We ran r2SCAN on KFe12As6 (P-31m) and found that its largest atomic moment is 2.67 μB, its magnetisation is 1.21 T, its size of the spin polarisation at Fermi level is 20 % and its lead of parallel spins over the best other order is 23 meV per magnetic atom.
We ran r2SCAN on Al3 Mn1 Ni2 (P-3m1) and found that its largest atomic moment is 3.36 μB, its magnetisation is 0.00 T, its size of the spin polarisation at Fermi level is 0.00 % and its lead of parallel spins over the best other order is -31 meV per magnetic atom.
We ran r2SCAN on Co2 Hf3 Si3 (Cmcm) (remark: the magnetic order is undecided) and found that its largest atomic moment is 0.67 μB, its magnetisation is 0.13 T, its size of the spin polarisation at Fermi level is 24 % and its lead of parallel spins over the best other order is 1 meV per magnetic atom.
We ran r2SCAN on Fe1 Mo20 Si42 (Immm) and found that its largest atomic moment is 1.94 μB.
We ran r2SCAN on Cu1 O6 Pd1 V1 (P42nm) and found that its largest atomic moment is 0.93 μB, its magnetisation is 0.00 T and its lead of parallel spins over the best other order is -69 meV per magnetic atom.
When Al1 Sc3 (P4/mmm) is calculated with r2SCAN, the largest atomic moment is 0.72 μB, the magnetisation is 0.00 T, the size of the spin polarisation at Fermi level is 0.00 % and the lead of parallel spins over the best other order is -5 meV per magnetic atom.
When Gd3Sb5O12 (I-43m) is calculated with r2SCAN (remark: the magnetic order is undecided), the largest atomic moment is 6.85 μB, the magnetisation is 0.25 T and the lead of parallel spins over the best other order is -1 meV per magnetic atom.
In the lab, CuCrO2 (R-3m) shows an ordered moment of 2.8 μB (single crystal, for Cr, 5 K, neutron diffraction). When cuprous chromite (CuCrO2) (R-3m) is calculated with r2SCAN, the largest atomic moment is 2.41 μB, the magnetisation is 0.00 T and the lead of parallel spins over the best other order is -17 meV per magnetic atom.